Simulation summary

| formula | symmetry | method | remark | result | lab value |
|---|---|---|---|---|---|
| Co3O4 | Fd-3m | BEEF-vdW | - | spin moment of Co 2.23 μB | ordered moment 3.02 μB (normal spinel, for Co) |
| shandite Co3Sn2S2 | - | r²SCANh | - | spin moment of Co 1.21 μB | ordered moment 0.3 μB (rhombohedral shandite, for Co, earlier transport measurements as cited) |
| spinel tricobalt tetrasulfide | - | r²SCAN+D4 | - | spin moment of Co 1.96 μB | - |
| garnet-type Co3Al2Si3O12 | - | r²SCAN+D4 | - | spin moment of Co 2.63 μB | - |
| CoP | Pnma | DFT-r2SCAN | - | spin moment of Co 0.32 μB | - |
| Co2Al5 | P6_3/mmc | DFT-PBEsol | - | spin moment of Co 0.00 μB | - |
| Co2Si | Pnma | vdW-DF3-opt2 | - | spin moment of Co 0.32 μB | - |
| cobalt tantalate (CoTa2O6) | P4_2/mnm | DFT (LDA) | - | spin moment of Co 2.40 μB | - |
| Heusler Co2FeGe | Fm-3m | optB88-vdW | - | spin moment of Co 1.37 μB; spin moment of Fe 2.82 μB | ordered moment 2.56 μB (for Fe, 5 K, powder neutron diffraction) |
| inverse spinel cobalt ferrite | Imma | PBE0 | - | spin moment of Co 2.58 μB; spin moment of Fe 4.00 μB | - |
| CoGa3 | P4_2/mnm | optB86b-vdW | - | spin moment of Co 0.00 μB | - |
| cobalt disulfide (CoS2) | Pa-3 | optB88-vdW | - | spin moment of Co 0.91 μB | ordered moment 0.9 μB (pyrite, for Co, 2 K) |
| cobalt(II) fluoride (CoF2) | P4_2/mnm | DFT-HSE06 | - | spin moment of Co 2.65 μB | ordered moment 2.57 μB (rutile, powder, for Co, neutron diffraction) |
| Sr2Co2O5 | Ima2 | MS2 | - | spin moment of Co 2.58 μB; spin moment of O 0.25 μB | ordered moment 3.12 μB (for Co, give or take 0.13, the larger of two, on the octahedral site, at 10 K, by neutron diffraction, on a powder) |
| L21 Co2MnSi | - | optB86b-vdW | - | spin moment of Co 1.06 μB; spin moment of Mn 2.89 μB | ordered moment 0.75 μB (Heusler, for Co), ordered moment 3.57 μB (Heusler, for Mn) |
| Ba2CoWO6 | Fm-3m | DFT-PBEsol | - | spin moment of Co 2.50 μB | ordered moment 2 μB (cubic double perovskite, rock-salt ordered, powder, for Co, 2 K, neutron diffraction) |
| Heusler Co2TiGa | - | AM05 | - | spin moment of Co 0.54 μB | - |
| Na7Co2O6 | C2/c | optB86b-vdW | - | spin moment of Co 2.35 μB; spin moment of O 0.27 μB | - |
| Co2FeGa | Fm-3m | RPBE | - | spin moment of Co 1.24 μB; spin moment of Fe 2.82 μB | - |
| LaCoGe3 | I4mm | MS2 | - | spin moment of Co 0.00 μB | - |
| cochromite (cobalt chromite) | - | r²SCAN+D3 | D3 may have made this false | spin moment of Co 2.38 μB; spin moment of Cr 2.41 μB | - |
| NbCo3 | P6_3mc | DFT-PBE | - | spin moment of Co 1.44 μB | - |
| α-cobalt(II) iodide | - | revTPSS | it relaxed far from the starting structure | spin moment of Co 2.43 μB | - |
| B2 cobalt aluminide | Pm-3m | HSEsol | - | spin moment of Co 1.14 μB | - |